alpha-ZrSi [Pnma], (001) face, 5.3 Å thin film by DFT-r2SCAN => surface energy σ 2.37 J/m²
CdSnO3, (0001) film, about 15 Å thick (on the ordered crystal's own axes), with Sr for the outermost Cd by HSE06@PBE => E_vac − E_CBM 1.13 eV
2H delafossite CuInO2, neutral vacant copper site, cell size N_atoms = 32 by HSEsol => calculated largest spacing between adjacent energy levels near the Fermi level 1.419 eV, calculated E_LUMO − E_HOMO 0.000 eV, total magnetization of the cell 0.999 μ_B, maximum local spin moment 0.205 μ_B
Bi3SbTe6 [P1] by PBE+D3(BJ) => a-axis lattice constant 4.354 Å, length of lattice vector b 7.549 Å, c 10.43 Å
chalcopyrite AgInSe2 [I-42d], neutral silver-on-indium antisite defect, relative to the pure elements, supercell of 32 atoms by DFT-r2SCAN => formation energy 2.53 eV
InGa3TeSe3 [P3m1], substitutional antimony impurity at the selenium site (site 3 of 3), 1 in every 12 substituted by PBE+D3(BJ) => a-axis lattice constant 3.956 Å, c 15.91 Å, average bond length at the dopant site (3 nearest neighbors) 2.618 Å, relative variation of the volume per atom -0.062 %
monoclinic CuF2 [P21/c] by DFT-PBE => a-axis lattice constant 3.356 Å, length of lattice vector b 4.690 Å, c 5.398 Å, ρ 4.602 g/cm³, average nearest-neighbour interatomic distance 1.926 Å, β angle of the conventional unit cell 120.4 deg; vs measured: a = 3.302, b = 4.56, c = 5.352 Å (295 K, powder X-ray diffraction, on the paper's own axes), density = 4.85 g/cm³
BeZn2S3 [P3m1], (11-20) face, 3.7 Å thin film by LAK => calculated band gap 4.03 eV
CuPt-type InGaP2 by HSE06@PBE => calculated largest spacing between adjacent energy levels near the Fermi level 1.628 eV, calculated E_LUMO − E_HOMO 1.628 eV; vs measured: band gap = 1.8 eV (CuPt-ordered, 298 K, spontaneously ordered sample, approximate value)
LaOBiSeS, sheet by PBEsol+D3(BJ) (remark: doubtful: it includes the strain energy of another functional's geometry) => alloy formation energy referenced to the corresponding LaOBiS2 and LaOBiSe2 sheets -15.30 meV atom⁻¹
ZrTi2N3 [I4/mmm], (110) face, 8.8 Å thin film by MACE-MPA-0 (machine-learned potential) => surface energy σ 1.26 J/m²
orthorhombic Cu2GeSe3 [Imm2], (100) face, 6.1 Å thin film by PET-OMat-S (machine-learned potential) => surface energy σ 0.30 J/m²